TlBiSSe (C2/m), (100) surface, 15.1 Å film; DFT (PBE); calculated smallest direct gap 0.802 eV [measured: bulk TlBiSSe (trigonal layered, hexagonal setting, S/Se disordered, R-3m): band gap = 0.03 eV (2 K, infrared magneto-transmission)]
NbWMoSi6 (Fmm2), (100) surface, 9.1 Å film; DFT (PBEsol); surface energy 2.39 J/m²
MgZnO2 (No. 156); HSE06@PBE; calculated widest gap near the Fermi level 3.086 eV; calculated gap between filled and empty levels 3.086 eV [measured: Mg0.5Zn0.5O (alloy): band gap = 4.5 eV (film)]
rutile SnO2(001) surface (No. 136), film 6.4 angstroms in thickness; PET-MAD-S 1.6+D3(BJ) (machine-learned potential); surface energy 2.16 J/m²